compound & space group & theory & result & lab value \\
\hline
CrSi & P213 & HSE06+D3 & length of lattice vector a 4.581 Å & a = 4.607 Å \\
Pb2MnO4 & P-421c & r²SCAN+D3 & length of lattice vector a 12.792 Å; c-axis length 5.113 Å & a = 12.773, c = 5.142 Å (diffraction) \\
half-Heusler LiCdP & F-43m & AM05 & length of lattice vector a 6.042 Å & a = 6.089 Å (powder X-ray diffraction) \\
Cs2AgVS4 & Fddd & PBE & length of lattice vector a 5.858 Å; unit-cell edge length b 14.371 Å; c-axis length 24.885 Å & a = 5.846, b = 13.943, c = 24.241 Å (on the paper's own axes) \\